According to DFT (PBEsol), CsYHgSe3 in Cmcm has a mean atomic volume of 30 Å3/atom. Measurements on it find a volume of 30.65 Å³/atom (153 K, diffraction). At the HSE06 hybrid DFT level, the (010) surface plane of monoclinic BiSn2Au3 in P2_1/m, No. 11 (d_slab = 8.4 Å) shows a density of states N(E) averaged over approximately E_F ± 0.2 eV of 0.349 states/eV per atom. According to DFT (PBEsol), a phosphorus-for-oxygen substitution in scheelite-type yttrium vanadate (site fraction 1/16) has a theoretical HOMO-LUMO energy gap ΔE_HL of 0.269 eV. At the BEEF-vdW level, Ag4Al2Ga in Pm (remark: doubtful: it includes the strain energy of another functional's geometry) shows a ΔE_mix vs. R3m Ag4Al3 and R3m Ag4Ga3 of 5.751 meV/atom. According to r²SCAN+SOC, neutral antisite rhodium on the iridium sublattice (site 2 of 3) in orthorhombic Al6RhIr5 in Cmmm, No. 65 (simulation box of 36 atoms) has a density of states N(E) averaged over approximately E_F ± 0.4 eV of 0.273 states/eV per atom. According to DFT (PBEsol), the (110) surface plane of double perovskite CaHe2ZrF6 (d_slab = 12.1 Å) has an E_vac − E_VBM of 8.8 eV. At the vdW-DF3-opt1 level, a thin film exposing the (111) face of ZrRb2Br6 (slab thickness of about 12 Å, indexed in the ordered cell, Rb atoms nearest the surface replaced with Tl) shows an E_vac − E_VBM of 6.9 eV. At the DFT (PBEsol) level, a lutetium-for-indium substitution in cubic indium(II) telluride in Fm-3m, No. 225 (site fraction 1/16) shows a ΔE_sub of -1.9 eV. According to DFT (PBEsol), monoclinic Cu4Mg2SiGeS6Se2 in Cm, No. 8 has an effective mass of electrons of 0.19 m_e. According to r2SCAN meta-GGA, a tungsten-for-palladium substitution in cubic Al2Pd in Fm-3m, No. 225 (site fraction 1/16) has a unit-cell edge length a of 5.915 Å, an average nearest-neighbor distance at the 8-coordinate dopant site of 2.596 Å and a ΔV_atom/V_atom of 0.642 %. According to HSEsol, a neutral native nickel interstitial in trigonal NiHf6Se2 in P31m, No. 157 (simulation box of 27 atoms) has a density of states N(E) averaged over approximately E_F ± 0.4 eV of 0.492 states/eV per atom. According to r2SCAN meta-GGA, neutral antisite arsenic on the copper sublattice (site 1 of 3) in tetragonal Cu4Ca2GeAs3 in P-4m2, No. 115 (supercell size: 30 atoms, reference: pure elements) has a defect formation energy of 2.1 eV. At the MACE-MPA-0 (machine-learned potential) level, rhodium on a lattice site in molybdenum (site fraction 1/32) shows a ΔE_sub of 0.7 eV. According to HSE06 hybrid DFT, tetragonal Pd2NpGe2 in I4/mmm, No. 139 has a theoretical E_gap of 0.0 eV. At the HSE03 level, a thin film exposing the (001) face of PdV (thickness ≈ 12 Å) shows a theoretical E_gap of 0.0 eV. At the DFT (PBEsol) level, a neutral S vacancy (5-fold site) in LiSbS2 in R-3 (48-atom cell, from the pure elements) shows a defect formation energy of 1.6 eV.